{"compound": "GeSiO4", "space_group": "Cmmm", "method": "revPBE0", "theoretical minimum direct band gap [eV]": 6.059}
{"compound": "Ti5GaAl4", "space_group": "P4/mmm", "method": "r²SCAN", "formation energy [eV/atom]": -0.47}
{"compound": "Cs2AuBr", "space_group": "P4/mmm", "method": "BEEF-vdW", "theoretical bandgap energy [eV]": 2.28}
{"compound": "HfZr2Ru3", "space_group": "P4/mmm", "method": "HSE", "formation energy [eV/atom]": -0.93}
{"compound": "VFe", "space_group": "Pm-3m", "method": "DFT-LDA", "net spin moment [Bohr magnetons per atom]": 0.35, "experiment": "saturation moment per atom 0.49 μB (CuZn type, 0 K, ordered state)"}
{"compound": "Zn2Si2PAs3", "space_group": "C2", "system": "+2% (001) biaxial strain", "method": "HSE", "theoretical minimum direct band gap [eV]": 1.840}
{"compound": "ZrCuIn", "space_group": "P6_3mc", "method": "rev-vdW-DF2", "remark": "doubtful: it includes the strain energy of another functional's geometry", "formation energy [eV/atom]": -0.25}
{"compound": "Ti5Co", "space_group": "P4/mmm", "method": "r²SCAN+SOC", "net spin moment [Bohr magnetons per atom]": 0.04}
{"compound": "ZrNbC2", "space_group": "R3m", "method": "GGA-PBEsol", "C13 [GPa]": 143.4, "C33 [GPa]": 571.0, "C44 [GPa]": 58.48, "Poisson's ratio (Hill)": 0.316, "longitudinal sound speed in the polycrystalline material [km s⁻¹]": 7.511, "aggregate shear-wave velocity VS [km s⁻¹]": 3.895}
{"compound": "CdHgZn2Se4", "space_group": "P3m1", "system": "+6.75% shear strain between [11-20] and [1-100]", "method": "r²SCAN", "theoretical bandgap energy [eV]": 0.45}
{"compound": "Ti3Pd5", "space_group": "P4/mmm", "system": "-1.6% biaxial strain in the (110) plane", "method": "r²SCAN+D3(BJ)-ATM", "density of states N(E) averaged over approximately EF ± 0.2 eV [states/eV per atom]": 0.584}
{"compound": "Hg5SSeTe3", "space_group": "R3m", "system": "+2% uniaxial strain along [0001]", "method": "r²SCAN", "minimum optical phonon frequency ω_min at the Γ point (imaginary modes negative) [1/cm]": 14.27}
{"compound": "Ta2HfB6", "space_group": "P6/mmm", "system": "on the lattice of Ta2NbB6", "method": "SCAN", "theoretical bandgap energy [eV]": 0.00}
{"compound": "ScTaO4", "space_group": "I-4m2", "system": "[001] axis strained uniaxially by -0.75%", "method": "HSE", "theoretical minimum direct band gap [eV]": 3.971}
{"compound": "Fe2Co2Ni3Pt", "space_group": "Fmmm", "method": "PBEsol+DMFT", "largest paramagnetic-state d-shell local moment at long times [μB]": 2.443, "max. d-shell μ_inst [μB]": 2.712}
{"compound": "InSnS3", "space_group": "P-31m", "system": "lattice fixed to that of InGeS3", "method": "r²SCAN+rVV10", "theoretical minimum direct band gap [eV]": 1.466}
{"compound": "WMoSe3Te", "space_group": "P3m1", "method": "vdW-DF3-opt2", "formation energy [eV/atom]": -0.48}
{"compound": "double perovskite Cs2NaInCl6", "system": "lattice fixed to that of Cs2AgInCl6", "method": "PBEsol+D4", "remark": "without LO-TO splitting", "ω_max(Γ) [1/cm]": 302, "experiment": "unstrained Cs2NaInCl6 (Fm-3m): highest zone-centre phonon 292 cm⁻¹ (powder, Raman spectroscopy)"}
{"compound": "Mg2Pb3S3Se2", "space_group": "R-3m", "method": "r²SCAN", "hole effective mass mh* harmonically averaged over directions [m₀]": 0.267}
{"compound": "AgPbBr3", "space_group": "Pm", "system": "-1.2% biaxial strain in the (001) plane", "method": "r²SCAN+rVV10", "mean atomic volume [Å³ per atom]": 35.0}
{"compound": "EuAgSeF", "space_group": "P4/nmm", "system": "+3% uniaxial strain along [110]", "method": "PET-OMat-S (machine-learned potential)", "minimum optical phonon frequency ω_min at the Γ point (imaginary modes negative) [1/cm]": 35.64}
{"compound": "ZrTaV2Ge2", "space_group": "P4mm", "method": "GGA-PBEsol", "density of states N(E) averaged over approximately EF ± 0.4 eV [states/eV per atom]": 0.493, "highest Γ-point phonon frequency of the simulation cell [1/cm]": 332.4}
{"compound": "MgCdHgS3", "space_group": "Imm2", "method": "GGA-PBEsol", "theoretical bandgap energy [eV]": 0.99}
{"compound": "Zr2NbSi2", "space_group": "P4/mbm", "method": "GGA-PBEsol", "C33 [GPa]": 241.1, "C44 [GPa]": 129.3, "Poisson's ratio (Hill)": 0.222, "longitudinal sound speed in the polycrystalline material [km s⁻¹]": 6.994, "aggregate shear-wave velocity VS [km s⁻¹]": 4.183, "θD from elastic constants [K]": 532.6}